Compound  Symmetry  Case  expt.  Functional  Remark  Result
cubic STO  -  uniaxial strain ∥ [111]: -1.5%  unstrained SrTiO3 (Pm-3m): band gap = 3.31 eV (powder, diffuse reflectance)  GGA-PBEsol  -  theoretical band gap E_g 1.80 eV
Ga3AlN4  P3m1  +3% biaxial strain in the (0001) plane  Ga3AlN4 (alloy, P63mc): band gap = 3.95 eV (film, 106 nm, 300 K, spectroscopic ellipsometry)  HSE06@PBE  -  theoretical minimum vertical band gap 3.208 eV
La2Ag3Ni3Al4 intermetallic  Amm2  -  -  GGA-PBEsol  doubtful: it includes the strain energy of another functional's geometry  ΔE_f -0.38 eV/atom
Ta3NbC2  P2/m  -  -  MACE-MPA-0 (machine-learned potential)  -  ΔE_f -0.61 eV/atom